[HSE] Ba2Co2O5 [I4/mmm]: calculated VBM–CBM gap = 0.00 eV
[GGA-PBE] Dy3NiAl3Si2 [P-62m] (remark: 4f levels left out): calculated VBM–CBM gap = 0.00 eV
[HSE] Mg3P2 [C2/m]: calculated VBM–CBM gap = 2.39 eV; vs experiment: Mg3P2 (Ia-3): band gap 1.6 eV (approximate value)
[an optimally tuned hybrid with spin-orbit coupling] GaO(OH) [Cm]: calculated VBM–CBM gap = 6.25 eV; vs experiment: GaO(OH) (Pnma): band gap 5.27 eV (film)
[r²SCAN] Dy2MgRh [Fm-3m] (remark: 4f levels left out): calculated VBM–CBM gap = 0.00 eV
[GW (G0W0 from r2SCAN)] cubic perovskite KMgH3: calculated VBM–CBM gap = 5.23 eV
[r²SCAN] GdRuB4 [Cmmm]: calculated VBM–CBM gap = 0.00 eV
[r²SCAN] KNi3P2 [C2/m]: calculated VBM–CBM gap = 0.00 eV
[r²SCAN] TiCoB [Pmma]: calculated VBM–CBM gap = 0.00 eV
[HSE] Na3SbTe4 [I-43m]: calculated VBM–CBM gap = 0.41 eV
[GGA-PBE] AgAlTe2 [I-42d]: calculated VBM–CBM gap = 1.04 eV; vs experiment: band gap 2.27 eV (chalcopyrite, 300 K)
[HSE] Tl2AuTaTe4 [I-42m]: calculated VBM–CBM gap = 0.77 eV
[r²SCAN] ZrMnSi [Pnma]: calculated VBM–CBM gap = 0.00 eV
[r²SCAN] Cu2GaSiPS3 [Pmn21]: calculated VBM–CBM gap = 0.68 eV
[r²SCAN] Li6Mg4O7 [R-3m]: calculated VBM–CBM gap = 5.80 eV
[HSE] BaCdOS [P63mc]: calculated VBM–CBM gap = 3.04 eV
[r2SCANh] NaLi3TiO4 [P-43m]: calculated VBM–CBM gap = 6.00 eV
[r²SCAN] Li3Mg3As2P [P3m1]: calculated VBM–CBM gap = 1.76 eV
[HSE] Na2SbBr5 [C2]: calculated VBM–CBM gap = 1.97 eV
[r2SCAN+U] PbZnF6 [R-3]: calculated VBM–CBM gap = 2.55 eV
[r2SCAN+U] KCrTi2O6 [P2/m]: calculated VBM–CBM gap = 1.93 eV
[HSE] Rb3LaF6 [P-31c]: calculated VBM–CBM gap = 7.89 eV
[HSE] Rb2BaC4 [P-3m1]: calculated VBM–CBM gap = 4.37 eV
[GGA-PBE] Mg3AlBN4 [P2/m]: calculated VBM–CBM gap = 2.37 eV
[HSEsol] Ti3Se2S2Cl4 [P2/m]: calculated VBM–CBM gap = 0.49 eV
[HSE] RbCuC2 [P63/mmc]: calculated VBM–CBM gap = 3.53 eV
[HSE] Bi2Zr5S13 [R-3m]: calculated VBM–CBM gap = 1.01 eV
[GW (G0W0 from r2SCAN)] KHSO4 [P1], start: r²SCAN: calculated VBM–CBM gap = 9.60 eV
[r2SCAN+rVV10] CaTh2Br6 [C2/m]: calculated VBM–CBM gap = 0.00 eV
[r²SCAN] Sc4Hf3O12 [R3]: calculated VBM–CBM gap = 4.77 eV
[GGA-PBE] Mg2Zr6Pt [I4/mmm]: calculated VBM–CBM gap = 0.00 eV
[HSEsol] CdGa2SiN4 [I-4]: calculated VBM–CBM gap = 2.77 eV